ZrTi2S5Se in P3m1, trigonal
functional: LDA
energy of formation: -1.46 eV per atom

intermetallic Zr2AuCd in P4mm, tetragonal
functional: HSE06
density of states within about 0.2 eV of the Fermi level: 0.239 states/eV per atom
mean Fermi velocity: 6.790 10⁵ m/s

intermetallic TiRu7 in Fmm2, orthorhombic
functional: r2SCAN
density: 11.44 g/cm³
mean distance to the nearest neighbour: 2.628 Å
lattice constant a: 5.448 Å
lattice constant b: 8.608 Å
lattice constant c: 9.351 Å
mean distance from the Ti site to its 12 nearest neighbours: 2.691 Å

Rb2TiBrCl5 in I4mm, tetragonal
functional: LDA
computed band gap: 1.67 eV

InCuHgSiS4 in I-4, tetragonal
functional: HSE06
density of states within about 0.2 eV of the Fermi level: 0.139 states/eV per atom

BiSbAlS4I in Cm
functional: HSE06+D3(BJ)
computed smallest direct gap: 2.076 eV
hole mass (harmonic mean over directions): 0.558 m_e
shear modulus (Hill average): 25.87 GPa
Young's modulus (Hill average): 63.41 GPa
Poisson's ratio (Hill average): 0.226

Cu2CdSiS2TeSe in P1, triclinic
functional: PBEsol
hole mass (harmonic mean over directions): 0.267 m_e
shear modulus (Hill average): 26.68 GPa
Young's modulus (Hill average): 71.25 GPa
highest zone-centre vibration of the computed cell: 468.2 cm⁻¹
energy of mixing from Cu2CdSiS2Se2 and Cu2CdSiS2Te2 in the C2 structure: 6.328 meV/atom
Poisson's ratio (Hill average): 0.335

Ca2GeSiN4 in I-4, tetragonal
functional: PET-OMAD-S+D3(BJ) (machine-learned potential)
remark: without LO-TO splitting
top optical phonon: 844 cm⁻¹

cesium sodium aluminum fluoride (Cs2NaAlF6) in Fm-3m, cubic
functional: r2SCAN+D3(BJ)
volume: 15.6 Å³ per atom
observed: Cs2NaAlF6 (R-3m): volume = 16.42 Å³/atom (diffraction)

SrCaGe2Se4 in P2/m, monoclinic, (001) in-plane biaxial strain of -1.2%
functional: DD-r2SCANH
computed band gap: 2.17 eV

manganese iron hafnium antimonide (Mn2FeHf3Sb6) in P-31m, trigonal
functional: WC
density of states within about 0.4 eV of the Fermi level: 0.724 states/eV per atom
spin polarisation near the Fermi level: -17.68 %
largest spin moment on one atom: 3.590 μB

intermetallic TaCu2 in I4/mmm, tetragonal
functional: rev-vdW-DF2
density of states within about 0.4 eV of the Fermi level: 0.740 states/eV per atom

hafnium zirconium platinum sulfide (HfZrPtS6) in P3m1, trigonal, (0001) in-plane biaxial strain of +2.25%
functional: HSE06+D3(BJ)
lowest optical phonon at the zone centre (negative if imaginary): 29.06 cm⁻¹

zirconium tin sulfide (ZrSnS4) in I-4, tetragonal
functional: TASK
remark: doubtful
hole mass (harmonic mean over directions): 1.516 m_e

SrN3Br in P21/m, monoclinic, in the SrN3Cl lattice
functional: PBEsol
static permittivity: 7.8

CsInO2 in R-3m
functional: MACE-MPA-0 (machine-learned potential)
bulk modulus: 79 GPa

cadmium lead telluride (CdPbTe2) in R3m, rhombohedral
functional: BEEF-vdW
volume: 43.0 Å³ per atom

intermetallic Ta3VPt4 in I4/mmm, tetragonal
functional: PET-OMAD-S (machine-learned potential)
energy of formation: -0.63 eV per atom

PtSiGe in Pmn21
functional: HSE12
density of states within about 0.2 eV of the Fermi level: 0.237 states/eV per atom

calcium cobalt boride (CaCo3B) in Pm-3m, cubic
functional: PBEsol
longitudinal speed of sound in a polycrystal: 6.301 km/s
transverse speed of sound in a polycrystal: 3.365 km/s
elastic Debye temperature: 489.0 K

bismuth niobium oxide (BiNbO4) in P2/c, monoclinic
functional: r2SCAN
computed smallest direct gap: 2.549 eV
observed: BiNbO4 (P-1): optical gap = 3.36 eV (at an unstated temperature, by diffuse reflectance, on a polycrystal)

indium gallium phosphide (InGa5P6) in R3, rhombohedral
functional: r2SCAN
computed band gap: 1.62 eV

barium magnesium oxide (Ba3MgO) in Pm-3m, cubic
functional: SevenNet-0 (machine-learned potential)
longitudinal speed of sound in a polycrystal: 3.493 km/s
transverse speed of sound in a polycrystal: 1.694 km/s
elastic Debye temperature: 171.7 K

gallium silicide (Ga4Si) in I4/m, tetragonal
functional: PBEsol
remark: without LO-TO splitting
top optical phonon: 166 cm⁻¹